DFT results

r²SCAN+DMFT at 600 K, paramagnetic gives BaVS3 in Cmcm (double counting: following, bands: r2scan, kelvin: 600) a calculated energy gap of the paramagnetic state from dynamical mean-field theory of 0.0 eV, a DMFT long-time local moment along one axis in the paramagnetic state, maximum over sites of 0.90 μ_B and a largest instantaneous local magnetic moment along one axis from DMFT of 1.83 μ_B.
DFT (r2SCAN) predicts that GeWO<sub>4</sub> in Pnna, no. 52 has a mass density of 6.75 g/cm³, a decomposition energy (negative if stable) of 74 meV/atom and an atomization energy per atom of 5.78 eV per atom.
DFT (r2SCAN) gives CaGa2Te4 in I422 an enthalpy of formation of -0.80 eV per atom.
DFT (r2SCAN) gives the (10-10) face of Pt<sub>3</sub>Zr<sub>5</sub>C in P6<sub>3</sub>/mcm, no. 193 a specific surface energy of 2.01 J m-2.
DFT (r2SCAN) gives RuTi<sub>4</sub>Ge in C2/m, no. 12 an enthalpy of formation of -0.55 eV per atom.
DFT (r2SCAN) predicts that La2GaSi in P21/m has an enthalpy of formation of -0.78 eV per atom.
hybrid DFT (HSE06) predicts that Ni2V2O7 in C2/c has a maximum local magnetic moment of 1.69 μ_B, a magnetisation μ<sub>0M</sub> of 0.00 T and an energy gain of the FM state over the most stable alternative spin configuration of -4 meV per magnetic atom.
DFT (r2SCAN) predicts that CoMg in Fd-3m, no. 227 has a magnetization M of 0.79 Bohr magnetons per atom.
the learned potential PET-MAD, at its own relaxed structure and not DFT's predicts that Ba2SnGeO6 in P-1 has a volume V after geometry optimisation with a machine-learned force field of 17.54 A^3/atom, an E<sub>f</sub> (MLIP energies, MLIP-relaxed geometries) of -2.411 eV per atom and a MLIP energy above competing phases (MLIP-relaxed structures) of 85 meV/atom.
DFT (r2SCAN) gives the (101) face of Ni<sub>4</sub>CoFe in Pmmm, no. 47 a specific surface energy of 2.22 J m-2.
r²SCAN+U predicts that SrCa2CuFe2O7 in P4/mmm has a mass density of 4.81 g/cm³ and a decomposition energy (negative if stable) of 12 meV/atom.
DFT (r2SCAN) gives the (021) face of Cu<sub>2</sub>Rb<sub>3</sub>O<sub>5</sub> in Cmcm, no. 63 a specific surface energy of 0.23 J m-2.
DFT (r2SCAN) gives the (110) face of CrMn<sub>2</sub>O<sub>6</sub> in P4<sub>2</sub>/mnm, no. 136 an E<sub>vac</sub> − E<sub>VBM</sub> of 6.76 eV.
DFT (r2SCAN) predicts that NaSbO<sub>3</sub> in Fd-3m, no. 227 has a shear modulus of 83 GPa and an elastic modulus of 204 GPa.
DFT (r2SCAN) predicts that Ga<sub>5</sub>Ge<sub>2</sub> in Cmc2<sub>1</sub>, no. 36 has a calculated min. direct gap of 0.24 eV.
DFT (r2SCAN) predicts that Au<sub>4</sub>O<sub>5</sub>Te in I-4m2, no. 119 has a magnetization M of 0.00 Bohr magnetons per atom.
r²SCAN+rVV10 predicts that NbCuCO<sub>5</sub> in P-1, no. 2 has an average volume per atom of 10.8 A^3/atom.
In experiments on BaTe (Fm-3m), the volume is 42.62 Å³/atom (diffraction). DFT (r2SCAN) gives NaCl-type BaTe an average volume per atom of 44.0 A^3/atom.
DFT (r2SCAN) gives the (210) face of TiBa<sub>4</sub>As<sub>4</sub> in P-43n, no. 218 (remark: may be polar) a specific surface energy of 0.67 J m-2.
r²SCAN+rVV10 gives SnGeSiS<sub>6</sub> in P1, no. 1 a mass density of 3.30 g/cm³, a decomposition energy (negative if stable) of 6 meV/atom and an atomization energy per atom of 3.98 eV per atom.
r²SCAN+rVV10 gives ZrY<sub>2</sub>N<sub>2</sub>S<sub>2</sub> in C2/m, no. 12 an average volume per atom of 18.4 A^3/atom.
hybrid DFT (HSE06) predicts that LiMnAs in P4/nmm has a calculated energy gap of 0.00 eV.
optB86b-vdW predicts that TiCa<sub>2</sub> in P2/c, no. 13 has an average volume per atom of 29.7 A^3/atom.
r²SCAN+rVV10 gives Ga<sub>2</sub>GeSb in P-3m1, no. 164 a mass density of 5.80 g/cm³, a decomposition energy (negative if stable) of 152 meV/atom, an atomization energy per atom of 3.18 eV per atom and a N(E<sub>F</sub>) of 0.25 per eV per atom.
r²SCAN+rVV10 predicts that a (102)-oriented surface of tetragonal Al$_2$BiP in I$\bar{4}$2d has a specific surface energy of 0.79 J m-2.
DFT (r2SCAN) gives NbVTe4 in P-3m1 an average volume per atom of 28.0 A^3/atom.
r²SCAN+U gives CaCu3SnTc3O12 in P21/m (remark: the magnetic order is undecided) a magnetization M of 0.15 Bohr magnetons per atom.
r²SCAN with spin-orbit coupling gives MoFrO<sub>3</sub>F in P4bm, no. 100 a VB-edge spin splitting Δ<sub>v</sub> from r2SCAN of 0.000 meV, a r2SCAN k-linear spin-splitting coefficient at the VBM of 0.01 eV Å, a Rashba contribution to the spin texture at the valence band edge (r2SCAN) of 0.00 %, a r2SCAN spin splitting at the conduction band minimum of 0.000 meV and a linear spin-splitting coefficient at the conduction band minimum (r2SCAN) of 0.00 eV Å.
HSE06, with r²SCAN's spin-orbit correction gives Ba2Sr2BiSbTe in P212121 (light: sun, lifetime: 1, gap: HSE06, bands: semilocal) a calculated absorber band gap in the cell of 1.41 eV.
r²SCAN+rVV10 gives Y<sub>2</sub>C<sub>3</sub>Sb in C2/m, no. 12 an enthalpy of formation of -0.59 eV per atom.
DFT (PBEsol) predicts that Al<sub>3</sub>Be<sub>2</sub>Rh<sub>6</sub>Ni<sub>2</sub>Co<sub>3</sub> in P4/mmm, no. 123 has a calculated energy gap of 0.00 eV.
r²SCAN+U predicts that GeV2O6 in P42/mnm has a magnetization M of 0.00 Bohr magnetons per atom.